- MoTaNbC3 (P4mm): HSE06 hybrid DFT electronic density of states near the Fermi level (within about 0.4 eV) 0.357 states/eV per atom
- fluorite-type nickel disilicide, +2% biaxial strain in the (001) plane: HSE06 hybrid DFT cell volume per atom 13.1 Å³ per atom; vs observed: unstrained NiSi2 (Fm-3m): volume = 13.17 Å³/atom (diffraction)
- strontium orthosilicate (I4/mmm): HSE06 hybrid DFT calculated band-gap energy 5.86 eV
- HfS2Cl2 (P-1): HSE06+D3 volumetric mass density 4.361 g/cm³, mean distance to the closest neighbouring atom 2.336 Å, a 6.355 Å, b lattice parameter 6.666 Å, unit-cell edge length c 7.087 Å, avg. distance from Cl to its 2 NNs 2.570 Å